1. aluminum arsenide, (110) film, about 8 Å thick, with Sb for the outermost As: DFT (PBEsol) ionization energy 4.8 eV
2. galena (lead sulfide): AM05 calculated band gap 0.3 eV; vs observed: band gap 0.41 eV (powder, diffuse reflectance)